HSE06 run on cubic caesium lead chloride finished: volume = 37.1 Å³/atom [expt.: volume 35.22 Å³/atom (diffraction)]
r²SCAN+SOC run on Cs₂TiCl₆ (cesium titanium(IV) chloride) in P3̄m1, no. 164 finished: volume = 29.9 Å³/atom [expt.: Cs2TiCl6 (Fm-3m): volume 29.64 Å³/atom (diffraction)]
HISS run on zincblende strontium monoxide finished: volume = 21.5 Å³/atom [expt.: SrO (Fm-3m): volume 17.18 Å³/atom (diffraction)]
vdW-DF2 run on Nb₈Ag in I4/mmm, no. 139 finished: volume = 19.3 Å³/atom
TM run on MgZrPdAg in F4̄3m, no. 216 finished: volume = 17.9 Å³/atom
r2SCAN run on MoV₂N in P4/nmm, no. 129 finished: volume = 11.6 Å³/atom
HSE06+D3(BJ) run on GeBiTe₃ in R3̄, no. 148 finished: volume = 31.2 Å³/atom
HSE06 run on Y2S2Te in Immm finished: volume = 30.2 Å³/atom
SevenNet-l3i5 (machine-learned potential) run on CaInCrF6 in P312 finished: volume = 18.2 Å³/atom
optB86b-vdW+U run on SrAuGe in P6̄m2, no. 187 finished: volume = 24.7 Å³/atom
vdW-DF-C09 run on CdZn₂STe₂ in I4̄m2, no. 119 finished: volume = 26.5 Å³/atom
r2SCAN run on RbKHgSe in I-4m2 finished: volume = 33.4 Å³/atom